Simulation summary

| compound | space group | case | method | remark | result | experimental value |
|---|---|---|---|---|---|---|
| SiZr5N6 | C2/m | - | PET-MAD-S 1.6 (machine-learned potential) | - | G_VRH 132.9 GPa; aggregate Young's modulus Y (VRH) 330.4 GPa; Voigt-Reuss-Hill Poisson ratio ν_VRH 0.243; polycrystalline P-wave velocity 7.556 km s⁻¹; transverse sound velocity v_t of the polycrystalline aggregate 4.400 km s⁻¹; elastic Debye temperature θ_D 644.6 K | - |
| ordered Si0.125Ge0.875 | P3m1, trigonal | - | PET-MAD-S 1.6 (machine-learned potential) | - | G_VRH 39.56 GPa; aggregate Young's modulus Y (VRH) 98.64 GPa; C11 122.0 GPa; C12 41.98 GPa; C13 29.56 GPa; C33 138.3 GPa | - |
| HfSn3O8 | Cmmm, orthorhombic | - | LDA | - | theoretical band-gap energy 0.9 eV | - |
| Na2YAuCl6 | Fm-3m, cubic | at 2 GPa | HSE | - | theoretical band-gap energy 3.1 eV | - |
| VWSi4 | Cmmm | +0.5% uniaxial strain along [100] | LDA | - | near-Fermi-level density of states (DOS, window half-width ≈ 0.2 eV) 0.326 states/eV per atom | - |
| InPS3 | Immm | - | GGA-PBE | - | E_form -0.3 eV/atom | - |
| ordered Si0.5Sn0.5 | P6_3mc, hexagonal | - | r²SCAN | - | transverse sound velocity v_t of the polycrystalline aggregate 3.073 km s⁻¹; elastic Debye temperature θ_D 337.0 K | - |
| Ti2CN | R-3m, rhombohedral | - | GGA-PBE | - | near-Fermi-level density of states (DOS, window half-width ≈ 0.2 eV) 0.340 states/eV per atom; Fermi velocity averaged over the Fermi surface 5.853 10⁵ m/s | - |
| antarcticite (CaH12O6Cl2) | - | - | AM05 | - | hole effective mass (harmonic mean over directions) 1.801 m_e | - |
| fcc Ti | - | - | PET-MAD-S 1.6 (machine-learned potential) | - | volume per atom 18 Å3/atom | Ti (P63/mmc): volume 17.64 Å³/atom (diffraction) |
| CuPt-ordered GaP0.5As0.5 | - | - | GGA-PBE | doubtful | static dielectric constant κ 15 | - |
| Hf2TiN3 | P-3m1, trigonal | +1.5% biaxial strain in the (0001) plane | GGA-PBE | - | ε_zz (z normal to the (0001) plane) -1.155 % | - |
| Mn6RuPtN2 | P4/mmm | -2% biaxial strain in the (110) plane | SevenNet-0 (machine-learned potential) | - | volume per atom 11 Å3/atom | - |
| BaSrTi2O6 | R3m, rhombohedral | - | PET-OMAD-S (machine-learned potential) | - | volume per atom 12 Å3/atom | - |
| HfVO4 | P21 | +1% biaxial strain in the (010) plane | GGA-PBE | - | largest V–ligand distance in the first coordination shell 2.154 Å; ε_zz (z normal to the (010) plane) -1.020 % | - |
| NiB | P6_3/mmc, hexagonal | +3% biaxial strain in the (0001) plane | r²SCAN | - | theoretical band-gap energy 0.0 eV | unstrained NiB (Cmcm): band gap 0 eV (metallic, no gap) |
| ordered SnS0.5Se0.5 | P4/mmm, tetragonal | - | GGA-PBEsol | - | wavenumber of the lowest-lying optical phonon at the Brillouin zone centre (negative if imaginary) -62.35 cm^-1 | - |
| NaO3Cl | P2_1/m, monoclinic | - | GGA-PBEsol | - | elastic Debye temperature θ_D 227.7 K | NaO3Cl (P213): Debye temperature 234 K |
| TiVGe4 | F222, orthorhombic | -1.6% uniaxial strain along [100] | rev-vdW-DF2 | - | near-Fermi-level density of states (DOS, window half-width ≈ 0.2 eV) 0.455 states/eV per atom | - |
| GeC | R-3m, rhombohedral | at 3 GPa | GLLB-SC | - | hole effective mass (harmonic mean over directions) 0.898 m_e | - |
| PbSi4CGe4 | R3m, rhombohedral | at 4 GPa | rev-vdW-DF2 | - | lattice parameter along the a axis 3.488 Å; c-axis lattice parameter 55.81 Å; crystallographic density D_x 5.269 g cm⁻³; ⟨d_NN⟩ 2.279 Å; shortest bond length from Pb to its first coordination sphere 2.476 Å; largest Pb–ligand distance in the first coordination shell 2.476 Å | - |
| HgBa2Ca2Zn3O8 | P4/mmm, tetragonal | - | SevenNet-0 (machine-learned potential) | - | volume per atom 16 Å3/atom | - |
| HfTa3Si4 | Pm | - | GGA-PBEsol | - | near-Fermi-level density of states (DOS, window half-width ≈ 0.2 eV) 0.480 states/eV per atom | - |
| KBiSn2O6 | Amm2 | at 8 GPa | GGA-PBEsol | - | lattice parameter along the a axis 8.037 Å; lattice parameter b 5.644 Å; c-axis lattice parameter 5.717 Å; crystallographic density D_x 7.445 g cm⁻³; ⟨d_NN⟩ 2.103 Å; Sn-site bond length averaged over the 6 nearest neighbours 2.025 Å | - |
| HfSeTe | - | ultrathin sheet, +3% biaxial strain in its plane | GGA-PBEsol | doubtful | E_vac − E_CBM 4.7 eV | - |
| CaAl2HfO6 | Imm2, orthorhombic | - | r²SCAN | doubtful: it includes the strain energy of another functional's geometry | E_form -3.5 eV/atom | - |
| TaTi3Se8 | P-3m1, trigonal | +1.2% biaxial strain in the (0001) plane | GFN1-xTB (tight binding) | doubtful: it relaxed to a cell whose proportions differ from the given one's by over 8% | volume per atom 19 Å3/atom | - |
| Sr2GdBiO6 | P21/c | - | PBE+U | - | lattice parameter along the a axis 5.982 Å; lattice parameter b 6.130 Å; c-axis lattice parameter 10.41 Å; angle between the a and c axes of the conventional cell 124.9 ° | - |
| Fe3AlH | Pm-3m | spins alternating (111) planes | PW91 | - | near-Fermi-level density of states (DOS, window half-width ≈ 0.4 eV) 0.964 states/eV per atom; largest atomic spin magnetic moment 1.572 Bohr magnetons | - |
| Sc2CO | R3m | - | GGA-PBE | - | crystallographic density D_x 3.212 g cm⁻³; ⟨d_NN⟩ 2.101 Å; lattice parameter along the a axis 3.553 Å; c-axis lattice parameter 16.73 Å; Sc-site bond length averaged over the 4 nearest neighbours 2.148 Å | - |
| L21 AlTaFe2 | - | - | SevenNet-l3i5 (machine-learned potential) | - | G_VRH 73.42 GPa; aggregate Young's modulus Y (VRH) 201.2 GPa; C11 327.3 GPa; C12 224.9 GPa; C44 93.50 GPa; Voigt-Reuss-Hill Poisson ratio ν_VRH 0.370 | - |
| 3C-SiC | - | +1% uniaxial strain along [110] | vdW-DF-cx | - | hole effective mass (harmonic mean over directions) 0.503 m_e; strain-induced change in total energy 1.483 meV/atom; uniaxial stress (tension positive) 4.429 GPa | unstrained SiC (3C, F-43m): hole mass 0.45 m_e |